Calculated properties

Compound  Symmetry  System  Functional  Average volume per atom [Å^3/atom]  experiment
Be3Ga2Hf3O12  Ia-3d, #230  -  DFT (r2SCAN)  9.3  -
Rb2PbW3O12  R32, #155  -  DFT (r2SCAN)  15.9  -
LiSiSe2  P-1  -  DFT (r2SCAN)  23.7  -
TcFeAl2  Fm-3m, #225  -  DFT (r2SCAN)  13.3  -
La3B3N  R3m, #160  -  DFT (r2SCAN)  19.3  -
Ti2SnO5  Cmcm, #63  -  DFT (r2SCAN)  17.0  -
BeSiSb2  I-42d  -  DFT (r2SCAN)  24.6  -
SmRhO3  P21/m, #11  -  r²SCAN+rVV10  11.6  SmRhO3 (Pnma): volume = 11.81 Å³/atom (294 K, diffraction)
Cs10Ag5MnTa4Te20  C2/c, #15  -  r²SCAN+rVV10  39.8  -
BaAg2SiSe3S  Cm  -  r²SCAN+rVV10  24.9  -
NaSr2LaBe8N8  P422, #89  -  DFT (r2SCAN)  11.5  -
TiV2Tc2Co  P-3m1, #164  -  DFT (r2SCAN)  13.5  -
ThPdSn  Pnma, #62  -  DFT (LDA)  22.4  -
Sr2Pb6La4V5S22  P-1  -  r²SCAN+rVV10  22.8  -
GaTa3Se6  P6322, #182  -  DFT (r2SCAN)  24.1  -
Y6Al2N  Fm-3m, #225  -  r²SCAN+rVV10  24.4  -
ZnGaPS  Pmm2, #25  -  DFT (r2SCAN)  19.9  -
V2Si4O13  P1  -  DFT (r2SCAN)  15.9  -
CsSc4FeIrTe2  P4/mmm, #123  ISPIN = 1  DFT (r2SCAN)  26.4  -
Mo2P  Pnnm  -  DFT (r2SCAN)  14.4  -
Li2Ca6YMg2Co4MnSi8O32  P1  -  DFT (r2SCAN)  11.9  -
ZrIr2Zn  P4/mmm, #123  -  HSEsol  15.1  -
FeSc2S4  Fd-3m  -  DFT (r2SCAN)  20.7  volume = 20.68 Å³/atom (diffraction)
ScTaIr2SnTe  P-4m2, #115  -  DFT (r2SCAN)  20.4  -